First-principles data

With revPBE, we obtain for monoclinic RuPtNi2Si2Ge2 (Pm, #6) (1 + 1 superlattice) (remark: doubtful: it relaxed to a cell whose proportions differ from the given one's by over 8%) an average volume per atom of 14.5 Å3/atom. Calculations on CoNiGe4 (P4/mmm) with PET-OMat-S (machine-learned potential) yield an average volume per atom of 15.2 Å3/atom. Calculations on TiSnSi2Ge4 (P-42m) (1 + 1 superlattice) with PET-MAD-S 1.6 (machine-learned potential) yield an average volume per atom of 24.2 Å3/atom. Calculations on FeZnSb2 (P-3m1) with PBEsol yield an average volume per atom of 18.9 Å3/atom. Calculations on orthorhombic ordered Ta0.5Nb0.5W2 (Cmmm, #65) (1 + 1 superlattice) with PBEsol yield an average volume per atom of 16.2 Å3/atom. Calculations on rhombohedral TlAlSeTe (R3m, #160) with PBE+D3(BJ) yield an average volume per atom of 29.6 Å3/atom. With PBEsol, we obtain for hcp Mg (P63/mmc) (remark: doubtful) an average volume per atom of 22.5 Å3/atom. When it is measured, the volume is 23.24 Å³/atom (diffraction). Calculations on cubic calcium dibromide (CaBr2) (Fm-3m, #225) with SCAN yield an average volume per atom of 30.0 Å3/atom. When CaBr2 (Pnnm) is measured, the volume is 32.74 Å³/atom (diffraction). Calculations on trigonal Hg4TeSSe2 (P3m1, #156) (2 + 2 superlattice) with PBE yield an average volume per atom of 31.6 Å3/atom. With PBE, we obtain for monoclinic CoNiCu2 (P2/c, #13) (2 + 2 superlattice) an average volume per atom of 11.4 Å3/atom. With GFN1-xTB (tight binding), we obtain for monoclinic Ga4P2SbAs (Cm, #8) (1 + 1 superlattice) an average volume per atom of 24.3 Å3/atom. Calculations on monoclinic YGaSc4N6 (P2/c, #13) (2 + 2 superlattice) with PBE yield an average volume per atom of 11.8 Å3/atom.